Calculated properties

Compound	Space group	Case	measured	Theory	Remark	Result
cubic perovskite lead hafnate	-	-	-	r2SCAN	-	Poisson's ratio (Hill average) 0.277; longitudinal speed of sound in a polycrystal 5.513 km/s; transverse speed of sound in a polycrystal 3.061 km/s; elastic Debye temperature 422.3 K
CuAu-ordered AlGaN2	P-4m2, #115	-	-	HSE06@PBE	-	calculated band gap 4.17 eV
Ga2LaO6Y	P-3m1, #164	at the lattice parameters of LaYLu2O6	-	PBE	-	mean distance to the nearest neighbour 2.155 Å; mean distance from the Ga site to its 5 nearest neighbours 2.123 Å
Tl2Ga2Se3Te	P3m1	-	-	LDA	-	formation energy -0.27 eV per atom
Al3As3In2N2	R3m, #160	-	-	optB88-vdW	-	formation energy -0.32 eV per atom
vanadium aluminum carbide MAX phase	P63/mmc, #194	-	band gap = 0 eV (MAX phase, a metal, no gap)	PBE	-	calculated band gap 0.00 eV
MgCO3 (magnesium carbonate)	Pnma, #62	-	-	PBEsol+D3	-	mean electron effective mass 1.79 electron masses
SnGe3Te4	Cm	-0.5% biaxial strain in the (001) plane	-	r2SCAN	-	calculated band gap 0.52 eV
Sr3Ru2O7 (bilayer strontium ruthenate)	I4/mmm, #139	under uniaxial strain of -1.5% in the [110] direction	-	SevenNet-l3i5 (machine-learned potential)	-	energy relative to the unstrained cell 1.179 meV/atom; uniaxial stress, positive in tension -1.861 GPa
CMoN2Ru2	P3m1, #156	-	-	PBEsol	-	density of states within about 0.2 eV of the Fermi level 0.378 states/eV per atom
Co2FePt	Pmmm, #47	-	-	EAM (force field)	-	volume 11.8 Å³ per atom
CaO4Zn3	Cm, #8	-	-	HSE06@PBE	-	calculated smallest direct gap 3.067 eV
TaSbO5	I4mm	-	-	r2SCAN	-	formation energy -2.09 eV per atom
Al6AsP5	P3m1, #156	-	-	PBEsol	-	elastic constant C13 45.55 GPa; elastic constant C33 161.6 GPa; elastic constant C44 39.18 GPa
O4TiV	I-4m2, #119	-	-	PET-OMat-S (machine-learned potential)	-	lowest optical phonon at the zone centre (negative if imaginary) 87.62 cm⁻¹
CdO2SeTi	P4/mmm, #123	-	-	PBE	-	density of states within about 0.2 eV of the Fermi level 0.148 states/eV per atom
HgBr	I4/mmm	-0.8% uniaxial strain along [100]	-	rev-vdW-DF2	doubtful	hole mass (harmonic mean over directions) 0.650 m_e
Sb2Sn2Te5	P1, #1	-	-	PBEsol	-	volume 32.3 Å³ per atom
GeSi	Pmm2, #25	-	-	HSE03	-	calculated smallest direct gap 1.023 eV
CoNi3Si8	Pmmm	+2% biaxial strain in the (001) plane	-	r2SCAN	-	density of states within about 0.4 eV of the Fermi level 0.203 states/eV per atom
SSe2TeTi2	P3m1, #156	-	-	rVV10	-	elastic constant C44 5.17 GPa
AlB2-type titanium diboride	-	-	volume = 8.55 Å³/atom (diffraction)	PBE	-	volume 8.6 Å³ per atom
zincblende hafnium nitride	-	-	HfN (Fm-3m): volume = 11.53 Å³/atom (diffraction)	PET-MAD-S 1.6 (machine-learned potential)	-	volume 14.7 Å³ per atom
Bi2MnSe4	-	sheet	-	HSE06	-	calculated band gap 1.58 eV
PbSnO3 (lead metastannate)	Amm2, #38	(010) biaxial strain, ε = +1.5%	-	PET-MAD-S 1.6 (machine-learned potential)	without LO-TO splitting	highest zone-center phonon frequency 633 cm⁻¹
KF	Fm-3m	+0.5% uniaxial strain along [111]	unstrained KF (Fm-3m): static permittivity = 5.5 (table mostly at 300 K)	PBEsol	-	static dielectric constant 6.0
FeAl (iron monoaluminide)	Pm-3m, #221	under uniaxial strain of -2% in the [001] direction	-	MACE-MPA-0 (machine-learned potential)	-	lowest optical phonon at the zone centre (negative if imaginary) 296.8 cm⁻¹
IMg2P	P3m1, #156	-	-	LDA	without LO-TO splitting	highest zone-center phonon frequency 408 cm⁻¹
Zn2NBr	-	sheet, +2% biaxial strain in its plane	-	PBE	-	mean distance to the nearest neighbour 2.121 Å; height between the outermost atoms 3.624 Å; shortest distance from Zn to its first shell of neighbours 1.905 Å; longest distance from Zn to its first shell of neighbours 2.090 Å
Rb (rubidium)	I41/amd, #141	-	-	r2SCAN+D4	-	density of states within about 0.2 eV of the Fermi level 0.874 states/eV per atom; mean Fermi velocity 6.526 10⁵ m/s
Pb2SeTe	R3m, #160	-	-	r2SCAN	-	volume 41.8 Å³ per atom
GeMg2O6Si	R3, #146	-	-	PBEsol	doubtful: it includes the strain energy of another functional's geometry	formation energy -2.56 eV per atom